compound & symmetry & case & experiment & functional & result \\
\hline
Cd2Al2Se3Te2 & P-3m1, no. 164 & ε_biax = +1.5% in the (0001) plane & - & HSE06+D3 & lattice parameter along the a axis 4.173 Å; c-axis length 16.63 Å; ρ_calc 5.104 g cm⁻³; average nearest-neighbor distance ⟨dNN⟩ 2.557 Å; shortest bond length from Al to its first coordination sphere 2.299 Å; longest Al–X distance (X = first-shell neighbor) 2.299 Å \\
CePtPO & P4/nmm, no. 129 & 8 GPa & - & DFT-r2SCAN & lattice parameter along the a axis 3.877 Å; c-axis length 8.113 Å; ρ_calc 10.41 g cm⁻³; average nearest-neighbor distance ⟨dNN⟩ 2.374 Å; shortest bond length from P to its first coordination sphere 2.439 Å; longest P–X distance (X = first-shell neighbor) 2.439 Å \\
Ruddlesden-Popper Sr2TiO4 & I4/mmm & +1.5% biaxial strain in the (001) plane & unstrained Sr2TiO4 (I4/mmm): density 4.7 g/cm³; unstrained Sr2TiO4 (tetragonal layered perovskite, I4/mmm): a = 3.879, c = 12.593 Å (powder, from SrCO3 + TiO2, annealed 1100 C, X-ray diffraction) & DFT-PBEsol & lattice parameter along the a axis 3.934 Å; c-axis length 12.40 Å; ρ_calc 4.968 g cm⁻³; average nearest-neighbor distance ⟨dNN⟩ 2.104 Å; shortest bond length from Ti to its first coordination sphere 1.966 Å; longest Ti–X distance (X = first-shell neighbor) 1.967 Å \\
Hf2NbSnS8 & P2/m, no. 10 & uniaxially strained by -2% along [001] & - & r²SCAN+D3(BJ) & lattice parameter along the a axis 5.894 Å; b 3.574 Å; c-axis length 12.28 Å; ρ_calc 5.299 g cm⁻³; average nearest-neighbor distance ⟨dNN⟩ 2.505 Å; shortest bond length from Nb to its first coordination sphere 2.468 Å \\
Sr2CoGe & R3m & +2% uniaxial strain along [0001] & - & DFT-r2SCAN & lattice parameter along the a axis 4.143 Å; c-axis length 25.32 Å; ρ_calc 4.060 g cm⁻³; average nearest-neighbor distance ⟨dNN⟩ 2.791 Å; shortest bond length from Sr to its first coordination sphere 3.189 Å; longest Sr–X distance (X = first-shell neighbor) 3.191 Å \\
K2AuCuSe2 & C2/m & +1.5% biaxial strain in the (010) plane & - & DFT-HSE06 & lattice parameter along the a axis 15.24 Å; b 4.866 Å; c-axis length 5.359 Å; ρ_calc 4.150 g cm⁻³; average nearest-neighbor distance ⟨dNN⟩ 2.690 Å; shortest bond length from K to its first coordination sphere 3.401 Å \\
Ti4CdSiC2 & P-6m2, no. 187 & - & - & DFT-r2SCAN & lattice parameter along the a axis 3.070 Å; c-axis length 13.60 Å; ρ_calc 5.324 g cm⁻³; average nearest-neighbor distance ⟨dNN⟩ 2.297 Å \\
K5AgO2Se & P4/mmm, no. 123 & uniaxially strained by -2% along [001] & - & DFT-HSE06 & lattice parameter along the a axis 5.310 Å; c-axis length 9.083 Å; ρ_calc 2.687 g cm⁻³; average nearest-neighbor distance ⟨dNN⟩ 2.522 Å; shortest bond length from O to its first coordination sphere 1.998 Å; longest O–X distance (X = first-shell neighbor) 1.998 Å \\
NaZrPO5 & C2/c, no. 15 & ε_biax = +3.6% in the (001) plane & - & DFT-r2SCAN & lattice parameter along the a axis 7.185 Å; b 9.053 Å; c-axis length 7.424 Å; ρ_calc 3.494 g cm⁻³; average nearest-neighbor distance ⟨dNN⟩ 1.747 Å; shortest bond length from P to its first coordination sphere 1.545 Å \\
Sr4CaZn & P4/mmm, no. 123 & ε_biax = -3.6% in the (001) plane & - & DFT-r2SCAN & lattice parameter along the a axis 3.886 Å; c-axis length 16.89 Å; ρ_calc 2.969 g cm⁻³; average nearest-neighbor distance ⟨dNN⟩ 3.611 Å; shortest bond length from Ca to its first coordination sphere 3.886 Å; longest Ca–X distance (X = first-shell neighbor) 4.155 Å \\
Sc9Al3N2 & P-3m1, no. 164 & 8 GPa & - & DFT-r2SCAN & lattice parameter along the a axis 6.105 Å; c-axis length 7.489 Å; ρ_calc 3.528 g cm⁻³; average nearest-neighbor distance ⟨dNN⟩ 2.341 Å; shortest bond length from Al to its first coordination sphere 3.047 Å; longest Al–X distance (X = first-shell neighbor) 3.066 Å \\
Cu2GaAlS4 & Fmm2 & - & - & DFT-HSE06 & lattice parameter along the a axis 7.432 Å; b 7.428 Å; c-axis length 10.85 Å; ρ_calc 3.905 g cm⁻³; average nearest-neighbor distance ⟨dNN⟩ 2.286 Å \\
TiNi2Si3 & R3m, no. 160 & 4.5 GPa & - & DFT-r2SCAN & lattice parameter along the a axis 3.802 Å; c-axis length 19.10 Å; ρ_calc 5.198 g cm⁻³; average nearest-neighbor distance ⟨dNN⟩ 2.323 Å; shortest bond length from Si to its first coordination sphere 2.298 Å; longest Si–X distance (X = first-shell neighbor) 2.728 Å \\
SiGe3 & P3m1 & +1.5% biaxial strain in the (0001) plane & - & DFT-r2SCAN & lattice parameter along the a axis 4.016 Å; c-axis length 12.95 Å; ρ_calc 4.515 g cm⁻³; average nearest-neighbor distance ⟨dNN⟩ 2.435 Å; shortest bond length from Si to its first coordination sphere 2.403 Å; longest Si–X distance (X = first-shell neighbor) 2.429 Å \\
SrRuO3 & P63mc, no. 186 & 15 GPa & SrRuO3 (orthorhombic, Pnma) at ambient pressure: density 6.484 g/cm³ & DFT-r2SCAN & lattice parameter along the a axis 5.264 Å; c-axis length 4.899 Å; ρ_calc 6.688 g cm⁻³; average nearest-neighbor distance ⟨dNN⟩ 2.096 Å; shortest bond length from Ru to its first coordination sphere 1.961 Å; longest Ru–X distance (X = first-shell neighbor) 1.971 Å \\
MoCoGe & Pnma & at 2 GPa & - & DFT-r2SCAN & lattice parameter along the a axis 6.104 Å; b 3.685 Å; c-axis length 6.984 Å; ρ_calc 9.620 g cm⁻³; average nearest-neighbor distance ⟨dNN⟩ 2.386 Å; shortest bond length from Mo to its first coordination sphere 2.563 Å \\
ScAgS2 & P3m1, no. 156 & - & - & DFT-HSE06 & lattice parameter along the a axis 3.784 Å; c-axis length 6.779 Å; ρ_calc 4.287 g cm⁻³; average nearest-neighbor distance ⟨dNN⟩ 2.518 Å \\
cubic spinel CdIn2O4 & - & 4 GPa & CdIn2O4 (spinel, Fd-3m) at ambient pressure: a = 9.115 Å, density 6.92 g/cm³ (powder) & DFT-HSE06 & lattice parameter along the a axis 9.132 Å; ρ_calc 7.082 g cm⁻³; average nearest-neighbor distance ⟨dNN⟩ 2.172 Å; shortest bond length from O to its first coordination sphere 2.170 Å; longest O–X distance (X = first-shell neighbor) 2.184 Å; relative volume variation -2.518 % \\
Bi3Se4 & R-3m & -2% biaxial strain in the (0001) plane & unstrained Bi3Se4 (R-3m): a = 4.23, c = 40.4 Å (powder XRD) & r²SCAN+D3(BJ) & lattice parameter along the a axis 4.235 Å; c-axis length 38.93 Å; ρ_calc 7.769 g cm⁻³; average nearest-neighbor distance ⟨dNN⟩ 2.888 Å; shortest bond length from Bi to its first coordination sphere 2.833 Å; longest Bi–X distance (X = first-shell neighbor) 3.162 Å \\
87R-SiC & R3m, no. 160 & uniaxially strained by +1.5% along [1-100] & unstrained SiC (75R, R3m): a = 3.073, c = 188.5 Å; unstrained SiC (hexagonal, P63mc): density 3.2 g/cm³ (300 K) & DFT-HSE06 & lattice parameter along the a axis 3.106 Å; c-axis length 218.4 Å; ρ_calc 3.204 g cm⁻³; average nearest-neighbor distance ⟨dNN⟩ 1.886 Å; shortest bond length from Si to its first coordination sphere 1.886 Å; longest Si–X distance (X = first-shell neighbor) 1.899 Å \\
TlSbTe2 & R-3m & at 1.5 GPa & TlSbTe2 (F5_1, R-3m) at ambient pressure: a = 4.439, c = 23.2 Å; TlSbTe2 (R-3m) at ambient pressure: density 7.34 g/cm³ (X-ray density) & DFT-r2SCAN & lattice parameter along the a axis 4.419 Å; c-axis length 23.26 Å; ρ_calc 7.362 g cm⁻³; average nearest-neighbor distance ⟨dNN⟩ 3.143 Å; shortest bond length from Te to its first coordination sphere 3.076 Å; longest Te–X distance (X = first-shell neighbor) 3.342 Å \\
CrMnRh4Al2 & P4/mmm, no. 123 & - & - & DFT-PBEsol & lattice parameter along the a axis 4.205 Å; c-axis length 5.999 Å; ρ_calc 8.963 g cm⁻³; average nearest-neighbor distance ⟨dNN⟩ 2.578 Å \\
GaNbO4 & C2/m & +3% biaxial strain in the (001) plane & GaNbO4 (C2/m): a = 12.66, b = 3.792, c = 6.615 Å (diffraction, on the paper's own axes) & DFT-r2SCAN & lattice parameter along the a axis 12.89 Å; b 3.910 Å; c-axis length 6.521 Å; ρ_calc 4.827 g cm⁻³; average nearest-neighbor distance ⟨dNN⟩ 1.900 Å; shortest bond length from Nb to its first coordination sphere 1.799 Å \\
Ga6Al2P5Sb3 & R3m & -0.8% biaxial strain in the (11-20) plane & - & DFT-r2SCAN & lattice parameter along the a axis 4.023 Å; c-axis length 78.96 Å; ρ_calc 4.438 g cm⁻³; average nearest-neighbor distance ⟨dNN⟩ 2.402 Å; shortest bond length from P to its first coordination sphere 2.337 Å; longest P–X distance (X = first-shell neighbor) 2.442 Å \\
Cu2NiSn & R3m, no. 160 & 2.5 GPa & - & DFT-r2SCAN & lattice parameter along the a axis 4.219 Å; c-axis length 20.69 Å; ρ_calc 9.513 g cm⁻³; average nearest-neighbor distance ⟨dNN⟩ 2.548 Å; shortest bond length from Sn to its first coordination sphere 2.537 Å; longest Sn–X distance (X = first-shell neighbor) 3.049 Å \\
Ba2CuO3 & Immm, no. 71 & uniaxially strained by -2.4% along [010] & - & DFT-r2SCAN & lattice parameter along the a axis 3.829 Å; b 4.017 Å; c-axis length 13.15 Å; ρ_calc 6.342 g cm⁻³; average nearest-neighbor distance ⟨dNN⟩ 2.207 Å; shortest bond length from Cu to its first coordination sphere 1.941 Å \\
Hf2VS2Se4 & P-3m1 & +1.6% uniaxial strain along [0001] & - & r²SCAN+D3(BJ) & lattice parameter along the a axis 3.612 Å; c-axis length 18.30 Å; ρ_calc 6.328 g cm⁻³; average nearest-neighbor distance ⟨dNN⟩ 2.559 Å; shortest bond length from S to its first coordination sphere 2.525 Å; longest S–X distance (X = first-shell neighbor) 2.525 Å \\
C6H10F6N2Si & P2/c & at 8 GPa & - & HSE06+D3 & lattice parameter along the a axis 5.159 Å; b 10.48 Å; c-axis length 8.638 Å; ρ_calc 2.222 g cm⁻³; average nearest-neighbor distance ⟨dNN⟩ 1.252 Å; shortest bond length from C to its first coordination sphere 1.074 Å \\
γ-Cu3Sn & Fm-3m & at 16 GPa & Cu3Sn (D0_3, Fm-3m) at ambient pressure: a = 6.117 Å; Cu3Sn (phase not stated) at ambient pressure: density 8.9 g/cm³ (298 K) & DFT-r2SCAN & lattice parameter along the a axis 5.890 Å; ρ_calc 10.06 g cm⁻³; average nearest-neighbor distance ⟨dNN⟩ 2.550 Å; shortest bond length from Sn to its first coordination sphere 2.550 Å; longest Sn–X distance (X = first-shell neighbor) 2.550 Å; relative volume variation -9.403 % \\
CsKBa2Sb2 & P-6m2, no. 187 & - & - & DFT-r2SCAN & lattice parameter along the a axis 6.121 Å; c-axis length 15.11 Å; ρ_calc 4.674 g cm⁻³; average nearest-neighbor distance ⟨dNN⟩ 3.599 Å \\
RuCo2CuAl4 & R-3m, no. 166 & - & - & DFT-r2SCAN & lattice parameter along the a axis 4.103 Å; c-axis length 20.09 Å; ρ_calc 6.638 g cm⁻³; average nearest-neighbor distance ⟨dNN⟩ 2.503 Å \\
MoWGe4 & Cmmm, no. 65 & 12 GPa & - & DFT-r2SCAN & lattice parameter along the a axis 4.606 Å; b 8.040 Å; c-axis length 4.607 Å; ρ_calc 11.10 g cm⁻³; average nearest-neighbor distance ⟨dNN⟩ 2.632 Å; shortest bond length from W to its first coordination sphere 2.649 Å \\